formula  space group  system  method  remark  result  observed
AlN  P63/mmc  started as NiAs type  r2SCAN0  -  computed smallest direct gap 7.828 eV  AlN (F-43m): smallest direct gap = 5.93 eV (film, spectroscopic ellipsometry)
AlGaInP3  P3m1, #156  +2.25% equibiaxial strain in (11-20), other strain components zero  PET-OMAD-S (machine-learned potential)  -  energy relative to the unstrained cell 11.80 meV/atom; mean in-plane stress, positive in tension 3.672 GPa  -
Al2BiSe4  P4/nnc  on the lattice of Ga2BiSe4  DFT (LDA)  -  mean electron mass 0.41 electron masses  -
Nb2CuAl  Pmmm  -  DFT-r2SCAN  doubtful  mean Fermi velocity 3.725 10⁵ m/s  -
θ-NTa  -  +3.6% [0001] uniaxial strain  DFT-PBEsol  -  volume 10.9 Å³ per atom  unstrained NTa (P-6m2): volume = 10.78 Å³/atom (diffraction)
InSb-I  -  (001)-plane biaxial strain: -1.5%  DFT (LDA)  without LO-TO splitting  top optical phonon 183 cm⁻¹  unstrained InSb (F-43m): highest zone-centre phonon = 179.5 cm⁻¹ (300 K, THz-TDS and far-FTIR reflectivity)
Rb2SrSnIBr5  Pmmm  -  DFT-PBEsol  -  computed band gap 1.11 eV  -
ordered InAs0.25Sb0.75  P3m1, #156  -  DFT-PBE  -  density 5.371 g/cm³; mean distance to the nearest neighbour 2.798 Å; lattice constant a 4.605 Å; lattice constant c 15.14 Å; mean distance from the In site to its 4 nearest neighbours 2.828 Å  -
NbO6Sr2Ti  P4/mmm, #123  (110)-plane biaxial strain: -1.2%  WC  -  density of states within about 0.2 eV of the Fermi level 0.204 states/eV per atom; energy relative to the unstrained cell 4.828 meV/atom; mean in-plane stress, positive in tension -5.308 GPa  -
Co11Mn4Si5  R-3m, #166  -  DFT-PBE  -  lattice constant a 3.970 Å; lattice constant c 48.65 Å  -
TaWMo3P5  P3m1  -2.4% biaxial strain in the (10-10) plane  PET-MAD-S 1.6 (machine-learned potential)  -  energy relative to the unstrained cell 23.21 meV/atom; mean in-plane stress, positive in tension -10.98 GPa  -
Al2Ga2N3Sb  Pm, #6  (001)-plane biaxial strain: -0.75%  DFT-r2SCAN  -  density of states within about 0.2 eV of the Fermi level 0.085 states/eV per atom  -
AgTi  Pm-3m, #221  -  PW91  -  net moment 0.54 μB per atom  -
O2V  P2_1/c, #14  -  DFT-PBE  -  mean distance from the V site to its 7 nearest neighbours 2.004 Å  -
TiSn3Se8  P-3m1  -1% uniaxial strain along [1-100]  PBE+D3(BJ)  -  volume 24.3 Å³ per atom  -
AlB2-type YB2  P6/mmm  +1.5% uniaxial strain along [1-100], other dimensions held  DFT (LDA)  -  density of states within about 0.2 eV of the Fermi level 0.322 states/eV per atom; mean Fermi velocity 6.078 10⁵ m/s; energy relative to the unstrained cell 2.889 meV/atom; uniaxial stress, positive in tension 5.410 GPa  -
Ge2O6Zr  Immm, #71  -  DFT-r2SCAN  -  volume 10.0 Å³ per atom  -
S2Ti  P-3m1, #164  +2.4% equibiaxial strain in (0001), other strain components zero  LDA (VWN)  doubtful  density of states within about 0.2 eV of the Fermi level 0.176 states/eV per atom  -
Se  P3121  -  SCAN  doubtful: it relaxed to a cell whose proportions differ from the given one's by over 8%  volume 28.2 Å³ per atom  volume = 26.10 Å³/atom (diffraction)
C3Ge3HfSi5  P3m1, #156  -  DFT-PBEsol  -  volume 14.8 Å³ per atom  -
AlBiSb2  P-4m2, #115  -  DFT-PBE  -  lowest optical phonon at the zone centre (negative if imaginary) 39.03 cm⁻¹  -
HORb  Cmcm, #63  [010]–[001] shear strain: +1.5%  optB86b-vdW  -  mean electron mass 0.44 electron masses  -
Mg2Sb2Yb  P-3m1, #164  (0001)-plane biaxial strain: -0.75%  DFT-HSE06  4f levels left out  computed band gap 1.26 eV  -
Ge2NbTi  Cmmm, #65  (001)-plane biaxial strain: -1%  DFT-r2SCAN  -  volume 16.2 Å³ per atom  -